pyrochlore silver antimonate; HSE06, corrected for spin-orbit coupling; formation energy per atom: -1.01 eV per atom
Bi2I4O13 (P212121, #19); GGA-PBEsol; formation energy per atom: -0.67 eV per atom
alpha-Li2IrO3 (C2/m); r2SCAN+D4; formation energy per atom: -1.56 eV per atom
LiClO4 (Pnma); vdW-DF2; formation energy per atom: -0.53 eV per atom; vs measured: formation enthalpy = -381 kJ/mol, or -0.6581 eV/atom (298.15 K)
Rb3Nb2AsSe11 (Cc); GGA-PBEsol; formation energy per atom: -0.73 eV per atom
potassium magnesium carbonate (R-3m, #166); revPBE+D3; formation energy per atom: -1.91 eV per atom
potassium hydroxide (P21/c, #14); PET-MAD (a learned potential that was trained on r2SCAN), at its own relaxed structure and not DFT's; formation energy per atom: -1.45 eV per atom; vs measured: KOH (P21/m): formation enthalpy = -424.7 kJ/mol, or -1.467 eV/atom (298 K)
beryllium carbide (Fm-3m, #225); revPBE+D3; formation energy per atom: -0.27 eV per atom; vs measured: formation enthalpy = -28 kcal/mol (cubic)
YCu2 (Imma, #74); PBE0; formation energy per atom: -0.22 eV per atom
cubic rubidium calcium fluoride; revTPSS; formation energy per atom: -3.42 eV per atom
rhombohedral bismuth selenide; MACE-MPA-0 (a learned potential that was trained on PBE), at its own relaxed structure and not DFT's; formation energy per atom: -0.41 eV per atom; vs measured: formation enthalpy = -0.3016 eV/atom (298.15 K)
Ba2ZnV2O8 (P21/c, #14); GGA-PBEsol; formation energy per atom: -2.65 eV per atom
LiCu3TiS4 (P-43m, #215); HSE06+D3; formation energy per atom: -0.93 eV per atom
lithium hydroxide (P4/nmm, #129); BEEF-vdW; formation energy per atom: -1.58 eV per atom; vs measured: formation enthalpy = -484.93 kJ/mol (298.15 K)
KSbSe2 (P-1); r2SCAN+rVV10, corrected for spin-orbit coupling; formation energy per atom: -0.81 eV per atom
full-Heusler Ni2ZrSn; r2SCAN+rVV10; formation energy per atom: -0.52 eV per atom
ytterbium telluride (Fm-3m, #225); r2SCAN, corrected for spin-orbit coupling; formation energy per atom: -1.79 eV per atom
zircon terbium vanadate; HSEsol; formation energy per atom: -3.22 eV per atom
Ba2YInSe5 (Cmc21, #36); vdW-DF2; formation energy per atom: -1.73 eV per atom
Tl3PS4 (Pnma); HSEsol; formation energy per atom: -0.45 eV per atom
HfB2O5 (P21/c); optB88-vdW; formation energy per atom: -3.05 eV per atom
FeGe2 (I4/mcm); r²SCAN; formation energy per atom: 0.10 eV per atom
AlB2-type magnesium diboride; PET-OMATPES (a learned potential that was trained on r2SCAN), at its own relaxed structure and not DFT's; formation energy per atom: -0.18 eV per atom; vs measured: formation enthalpy = -51.5 kJ/mol (calorimetry)
alpha-CsCl (Pm-3m); r2SCAN+D3; formation energy per atom: -2.32 eV per atom; vs measured: formation enthalpy = -433 kJ/mol (CsCl type, 298 K)